DFT results

Formula	Symmetry	Case	Method	Calculated energy gap [eV]	expt.
monoclinic C22F14	P2_1/c	-2% biaxial strain in the (010) plane	r²SCAN-L	0.72	C22F14 (P21/c): band gap = 2.5 eV (film, 10 nm)
TaPd3Rh5	Imm2	-	HSEsol	0.00	-